Simulation summary

At the LAK level, RuCo [Pmma] shows a net moment of 1.01 μB per atom.
According to DFT-PBEsol, CoSnBr6 [No. 148] has a net moment of 0.38 μB per atom.
According to DFT (LDA), V2Au3Zn [P4/mmm] has a net moment of 0.00 μB per atom.
At the mBEEF level, LuFeSi [No. 62] shows a density of states within about 0.4 eV of the Fermi level of 0.948 states/eV per atom.
At the PET-OMat-S (machine-learned potential) level, Pt5GaAs [P4/mmm] shows an elastic constant C44 of 62.94 GPa, a Poisson's ratio (Hill average) of 0.354, a longitudinal speed of sound in a polycrystal of 4.072 km/s, a transverse speed of sound in a polycrystal of 1.934 km/s and an elastic Debye temperature of 256.3 K.
According to MS0, Ba2AuAg3Ge4 [No. 115] (at 1.5 GPa) has a density of states within about 0.2 eV of the Fermi level of 0.460 states/eV per atom.
At the MACE-MPA-0 (machine-learned potential) level, tetragonal YNbO4 (at 3 GPa) shows a volume of 12.7 Å³ per atom. Measurements on YNbO4 (C2/c) at ambient pressure find a volume of 12.22 Å³/atom (diffraction).
At the DD-r2SCANH level, SrMgLa2O5 [No. 71] shows a calculated smallest direct gap of 5.235 eV.
At the DFT-PBEsol level, Y2Cu4Pb5 [No. 139] shows a lowest optical phonon at the zone centre (negative if imaginary) of -37.99 cm⁻¹.
According to DFT (r2SCAN), Ir5Ni2Si2Ge2 [No. 156] has a volume of 14.0 Å³ per atom.
At the DFT-PBEsol level, Cd2Sn2HgTe5 [Cm] shows a lattice constant a of 13.63 Å, a lattice constant b of 6.095 Å, a lattice constant c of 9.647 Å, a density of 7.608 g/cm³, a mean distance to the nearest neighbour of 3.010 Å and a β of the conventional cell of 134.9 °.
According to DFT (r2SCAN), Ga3Al2N4P [R3m] (at 6 GPa) has a lattice constant a of 3.219 Å, a lattice constant c of 40.35 Å, a density of 4.815 g/cm³, a mean distance to the nearest neighbour of 1.938 Å, a shortest distance from N to its first shell of neighbours of 1.873 Å and a longest distance from N to its first shell of neighbours of 1.963 Å.
At the WC level, MnZn3Pt12 [No. 229] shows a net moment of 0.25 μB per atom.
According to r2SCAN+rVV10, Nb3Ti2Se7Te3 [P3m1] has a density of 6.125 g/cm³, a mean distance to the nearest neighbour of 2.623 Å, a lattice constant a of 3.574 Å, a lattice constant c of 32.10 Å and a mean distance from the Nb site to its 6 nearest neighbours of 2.673 Å.
According to rVV10, MoVS2Se2 [No. 187] has a volume of 19.5 Å³ per atom.
At the r2SCAN+SOC level, Cu3In [No. 59] (remark: doubtful: it includes the strain energy of another functional's geometry) shows an energy of formation of -0.01 eV per atom.
At the PET-OMat-S (machine-learned potential) level, CdZn [No. 221] shows a volume of 19.9 Å³ per atom.
According to DFT (r2SCAN), TlIBr6 [No. 2] has a calculated smallest direct gap of 1.997 eV.
According to AM05, U2NiCdSn2 [No. 187] has a density of states within about 0.2 eV of the Fermi level of 1.605 states/eV per atom, a spin polarisation near the Fermi level of 31.54 % and a largest spin moment on one atom of 1.989 μB.
According to DFT-PBEsol, ZnSc2GeO6 [No. 123] has a density of states within about 0.2 eV of the Fermi level of 0.142 states/eV per atom.
At the DFT-PBEsol level, W3MoO12 [I4mm] (-1% biaxial strain in the (110) plane) shows an energy relative to the unstrained cell of 2.405 meV/atom and a mean in-plane stress, positive in tension of -2.545 GPa.
At the DFT (r2SCAN) level, PdAu3Sn6 [No. 156] (-0.8% biaxial strain in the (0001) plane) shows a strain normal to the (0001) plane of 0.862 %.
At the SevenNet-l3i5 (machine-learned potential) level, LiNbO3-type ZnGeO3 [No. 161] (at 1.5 GPa) shows a volume of 9.9 Å³ per atom.
According to DFT-PBEsol, BaRhSi [No. 198] (-2% biaxial strain in the (110) plane) has a volume of 23.3 Å³ per atom.